First-principles data

AlGaN2 (No. 8), neutral vacant gallium site (Va_Ga) (site 1 of 3), 36-atom supercell | HSE06+D3(BJ)-ATM | calculated largest gap near E_F 2.044 eV | calculated HOMO-LUMO gap 0.795 eV | net μ_spin per cell 3 μB | largest atomic spin magnetic moment 0.526 μB
Ge2HfSi2Ti (No. 22) | PET-OMat-S (machine-learned potential) | Hill shear modulus 84.43 GPa | Young's modulus (Voigt–Reuss–Hill average) 205.7 GPa
AsGa3PSb(11-20) (No. 156), film thickness 4.0 Å | DFT-LDA | E_vac − E_CBM 3.9 eV
Bi4BrCl3O4 (No. 38), 2D sheet, 2-layer stack | r2SCAN+D4 (remark: doubtful) | E_vac − E_CBM 4.7 eV
InN3ScY (No. 156), neutral vacant indium site (Va_In), 24-atom supercell, referenced to the pure elements | SevenNet-l3i5 (machine-learned potential) | ΔE_f 3.8 eV
Ge2PBr, Te substituting for Br in a sheet, 25% Te | DFT (PBE) | workfunction 5.2 eV
Li2NbBiO6 (R-3), Zr substituting for Nb, 1 in 4 | DFT (PBEsol) | lattice parameter a 5.236 angstrom | lattice constant c 14.38 angstrom | mean dopant-site bond length (CN = 6) 2.073 angstrom | change in cell volume per atom 1.418 %
SbSn(100) (No. 123), film thickness 9.3 Å | DFT (PBE) | average DOS within approximately ±0.2 eV of the Fermi level 0.565 states/eV per atom
Zr2N (P42/mnm), P substituting for N, 1 in 8 | DFT (PBE) (remark: doubtful: it includes the strain energy of another functional's geometry) | substitution energy E_sub 1.7 eV
GeIrPd (No. 129) | PET-MAD-S 1.6 (machine-learned potential) | second-order elastic constant C44 24.79 GPa | VRH Poisson's ratio 0.377 | polycrystalline longitudinal sound velocity 4.187 km/s | transverse sound velocity v_t of the polycrystalline aggregate 1.858 km/s | Debye characteristic temperature from elastic data 249.3 K
CdMgO3Zn (No. 8) | DFT-LDA | cell volume per atom 13 Å^3/atom
zinc blende BP(110) (No. 216), film thickness 11.3 Å | r2SCAN+D4 | E_vac − E_CBM 5.3 eV
CaO6PbZr2 (No. 121) | DFT (PBEsol) | calculated energy gap 3.3 eV
rutile GeO2(100), film thickness 4.4 Å | PBE0@PBE | calculated E_g^dir 5.275 eV [measured: bulk GeO2 (rutile, P42/mnm): band gap = 4.6 eV (single crystal, spectroscopic ellipsometry)]
AlGaNP(11-20) (No. 156), film thickness 8.7 Å | DFT-LDA (remark: doubtful: it includes the strain energy of another functional's geometry) | surface energy γ 0.6 J m⁻²
Cu2Se4SnZn (No. 121), lead-on-copper substitution (Pb_Cu), substitution level 1/8 | vdW-DF-cx (remark: doubtful: it includes the strain energy of another functional's geometry) | substitution energy E_sub 0.6 eV
AuBr (No. 138), platinum-on-gold substitution (Pt_Au), with 6.25% platinum | rev-vdW-DF2 | lattice parameter a 4.119 angstrom | lattice constant c 12.80 angstrom | mean dopant-site bond length (CN = 2) 2.447 angstrom | change in cell volume per atom -1.470 %
IrO2 (P42/mnm), N substituting for O, 1 in 16 | DFT (PBE) | average DOS within approximately ±0.4 eV of the Fermi level 0.442 states/eV per atom
Cu5Ni2 (No. 12) | DFT (PBEsol) | formation energy 0.0 eV/atom
15R-CSi, boron-on-carbon substitution (B_C) (site 1 of 5), substitution level 1/20 | DFT (PBEsol) (remark: doubtful) | substitution energy E_sub 2.1 eV
PtTe (R-3m), sheet, 1 layer | DFT-LDA | average DOS within approximately ±0.2 eV of the Fermi level 0.612 states/eV per atom
S4SnTa (No. 10), 2D sheet, 2-layer stack | DFT-LDA | average DOS within approximately ±0.2 eV of the Fermi level 0.382 states/eV per atom
HfZrCN (Pmn21), (100) surface, 8.1 Å film | DFT (PBE) | surface energy γ 2.7 J m⁻²
Cu3Sn, (0001) thin film, roughly 8 angstroms thick | WC | workfunction 4.5 eV